First-principles data

Experimentally, ZrPd3 (P63/mmc) has a formation enthalpy of -337.6 kJ/mol, or -0.8747 eV/atom (powder, direct synthesis calorimetry). Within DFT-r2SCAN, ZrPd3 (Pm-3m) is found to have a formation enthalpy of -0.82 eV per atom.
Cr₂MnGe (I4/mmm) was studied in DFT-r2SCAN, where its formation enthalpy equals -0.05 eV per atom.
ordered Sc₀.₇₅Ga₀.₂₅N (P4̄3m) was studied in DFT-r2SCAN, where its formation enthalpy equals -1.47 eV per atom.
Sc₈FeRu₃Cd₄ (Pm3̄m) was studied in DFT-r2SCAN, where its formation enthalpy equals -0.40 eV per atom.
Within DFT-r2SCAN, Mn₄Si₂B (I4/mmm) is found to have a formation enthalpy of -0.13 eV per atom.
Within DFT-r2SCAN, PtAlNbO₆ (P2/m) is found to have a formation enthalpy of -2.25 eV per atom.
Within DFT-r2SCAN, ZnAlGeN₃ (P2₁) is found to have a formation enthalpy of -0.76 eV per atom.
Within r2SCAN+rVV10, ordered In₀.₅Ga₁.₅Se₃ (P1) is found to have a formation enthalpy of -0.68 eV per atom.
Within DFT-r2SCAN, Fe₂AsSe₃ (Pm) is found to have a formation enthalpy of -0.26 eV per atom.
InTiWN2 (P4mm) was studied in DFT-r2SCAN, where its formation enthalpy equals -0.91 eV per atom.
Within r2SCAN+U, ZnNiRuO4 (Imma) is found to have a formation enthalpy of -1.38 eV per atom.
LiMnAs (P4/nmm) was studied in DFT-r2SCAN, where its formation enthalpy equals -0.71 eV per atom.